First-principles data

Crystal & Space group & System & Functional & Remark & Result & measured \\
\hline
PbZr3O4F6 & Fm-3m & at 12 GPa & GGA-PBEsol & - & computed minimum vertical band gap 3.376 eV & - \\
GaInNSb & P3m1 & external pressure of 1.5 GPa & rVV10 & - & relative change in volume ΔV/V$_{0}$ -3.099 % & - \\
ordered AlAs$_{0.5}$Sb$_{0.5}$ & R3m & under biaxial strain of -0.75% in the (0001) plane & HSE06@PBE & - & computed energy band gap 1.00 eV & - \\
TiN & Fm$\bar{3}$m & external pressure of 9 GPa & GFN1-xTB (tight binding) & - & K$_{0}$ 268 GPa & TiN (rock salt (B1), Fm-3m) at ambient pressure: bulk modulus = 288 GPa \\
PbSnO$_{2}$ & P4mm & uniaxial [001] strain of +1% & GLLB-SC & - & computed energy band gap 1.44 eV & - \\
CsLi$_{2}$CuO$_{2}$ & I4/mmm & - & GGA-PBEsol & - & ΔE$_{f}$ -1.25 eV per atom & - \\
ZnSnO$_{2}$ & P4mm & same cell size and shape as CdSnO$_{2}$ & PBE+D3(BJ) & - & computed energy band gap 1.44 eV & - \\
LaFeO3 & R-3c & - & GGA-PBEsol & - & V/N 11.2 Å³/atom & LaFeO3 (Pnma): volume = 12.11 Å³/atom (diffraction) \\
Zn$_{3}$PAs & Cmme & - & PET-MAD-S 1.6 (machine-learned potential) & - & VRH shear modulus G 34.57 GPa; polycrystalline Young's modulus (Hill) 89.58 GPa & - \\
ordered HgS$_{0.5}$Se$_{0.5}$ & Amm2 & - & rVV10 & - & V/N 25.1 Å³/atom & - \\
Ni3Pd & Fm-3m & - & PET-OMat-S (machine-learned potential) & without LO-TO splitting & highest phonon wavenumber at q = 0 (without LO–TO splitting) 229 cm-1 & - \\
Heusler MnRu$_{2}$Ge & - & - & GGA-PBEsol & not the ground state; without LO-TO splitting & highest phonon wavenumber at q = 0 (without LO–TO splitting) 255 cm-1 & - \\
GeSi3 & P-4m2 & +2.4% biaxial strain in the (100) plane & GFN1-xTB (tight binding) & - & lowest zone-center optical phonon frequency (negative if imaginary) 106.8 cm-1 & - \\
Ga2B3N3As2 & Cm & at 2 GPa & GGA-PBE & - & lattice constant a 9.994 angstrom; length of lattice vector b 3.206 angstrom; lattice constant c 7.720 angstrom; mass per unit volume 5.425 g/cm³; average nearest-neighbor distance 1.744 angstrom; shortest bond length from B to its first coordination sphere 1.510 angstrom & - \\
ordered MgS$_{0.5}$Se$_{0.5}$ & P$\bar{4}$m2 & - & PW91 & - & V/N 24.9 Å³/atom & - \\
rock salt CrN & - & - & DFT-LDA & not the ground state & net spin moment 0.76 μB/atom & - \\
TaNbW$_{2}$S$_{8}$ & Cmmm & - & DFT-LDA & - & mean density of states in a window of roughly ±0.4 eV centred on E$_{F}$ 0.441 states/eV per atom & - \\
Ta$_{2}$NbAsO$_{10}$ & Pm & external pressure of 20 GPa & GGA-PBE & - & lattice constant a 3.783 angstrom; length of lattice vector b 3.667 angstrom; lattice constant c 12.49 angstrom; mass per unit volume 6.612 g/cm³; average nearest-neighbor distance 1.825 angstrom; shortest bond length from Nb to its first coordination sphere 1.806 angstrom & - \\
ordered W$_{0.5}$Mo$_{1.5}$N & Imm2 & under biaxial strain of +0.8% in the (100) plane & GGA-PBE & - & V/N 12.4 Å³/atom & - \\
HfSn$_{3}$S$_{8}$ & R$\bar{3}$m & under biaxial strain of +1.5% in the (0001) plane & PBE0@PBE & - & computed minimum vertical band gap 2.261 eV & - \\
CoCu$_{2}$Al & R$\bar{3}$m & - & GGA-PBEsol & - & ΔE$_{f}$ 0.07 eV per atom & - \\
InB$_{5}$N$_{3}$P$_{3}$ & Amm2 & - & rVV10 & - & V/N 15.9 Å³/atom & - \\
Y$_{3}$Mn$_{6}$Al$_{2}$ & I$\bar{4}$2m & - & GGA-PBE & - & V/N 17.9 Å³/atom & - \\
Sr$_{2}$AlNbO$_{6}$ & P4/mmm & - & GGA-PBE & doubtful & harmonic mean of the directional hole effective masses 1.380 m₀ & - \\
ZrMoN$_{2}$ & P$\bar{3}$m1 & - & PW91 & doubtful: it includes the strain energy of another functional's geometry & ΔE$_{f}$ -0.87 eV per atom & - \\
Li$_{2}$ZnCdP$_{2}$ & P$\bar{4}$m2 & uniaxial [100] strain of +1% & CHGNet 0.3.0 (machine-learned potential) & - & V/N 17.5 Å³/atom & - \\
Cu$_{2}$WS$_{4}$ & - & two-dimensional crystal, both in-plane lattice constants changed by +2% & GGA-PBEsol & - & CBM depth below vacuum 4.18 eV & - \\
rock salt TaC & - & - & r2SCAN meta-GGA & without LO-TO splitting & highest phonon wavenumber at q = 0 (without LO–TO splitting) 535 cm-1 & - \\
Pd$_{8}$In$_{3}$Sn & P$\bar{6}$m2 & - & r2SCAN meta-GGA & - & mean density of states in a window of roughly ±0.4 eV centred on E$_{F}$ 0.365 states/eV per atom & - \\
YRu2Si2 & I4/mmm & at 12 GPa & GGA-PBE & - & lowest zone-center optical phonon frequency (negative if imaginary) 157.9 cm-1 & - \\
Zn2Ge2Se3Te3 & Cm & - & PBE+D3(BJ) & - & mass per unit volume 5.668 g/cm³; average nearest-neighbor distance 2.519 angstrom; lattice constant a 14.29 angstrom; length of lattice vector b 3.533 angstrom; lattice constant c 10.50 angstrom; β (conventional cell) 98.13 ° & - \\
MgSc$_{2}$SiO$_{6}$ & P$\bar{6}$m2 & same cell size and shape as MgIn$_{2}$SiO$_{6}$ & HSE06 hybrid DFT & - & computed minimum vertical band gap 3.112 eV & - \\